Computed values

Zn3Se2Te (P3m1)
functional: HSE06
energy of formation: -0.76 eV/atom

rhombohedral In$_{2}$B$_{3}$P$_{4}$As (R3m, rhombohedral)
functional: HSE06
energy of formation: -0.06 eV/atom

tetragonal ordered Ba$_{0.5}$Sr$_{0.5}$TaNSe$_{2}$ (I4mm, tetragonal)
functional: r²SCAN+rVV10
energy of formation: -1.31 eV/atom

trigonal ordered Hg$_{0.25}$Zn$_{0.75}$S$_{0.25}$Te$_{0.75}$ (P3m1, trigonal)
functional: PBEsol
energy of formation: -0.35 eV/atom

tetragonal ordered Cs$_{0.5}$K$_{0.5}$CaSb (P4mm, tetragonal)
functional: r2SCAN
volume: 41.8 Å³/atom

hexagonal TiAg$_{2}$ (P6/mmm, hexagonal)
functional: HSE06
density of states within about 0.2 eV of the Fermi level: 0.661 states/eV per atom
mean Fermi velocity: 4.796 10⁵ m/s

trigonal TlCdRhCl$_{6}$ (P312, trigonal), +1% biaxial strain in the (10-10) plane
functional: PET-OMAD-S (machine-learned potential)
volume: 27.7 Å³/atom

tetragonal Ni$_{2}$CuAl (I$\bar{4}$m2, tetragonal)
functional: PBEsol
energy of formation: -0.34 eV/atom
observed: Ni2CuAl (alloy, Pm-3m): formation enthalpy -155.6 kJ/mol (high-temperature direct reaction calorimetry)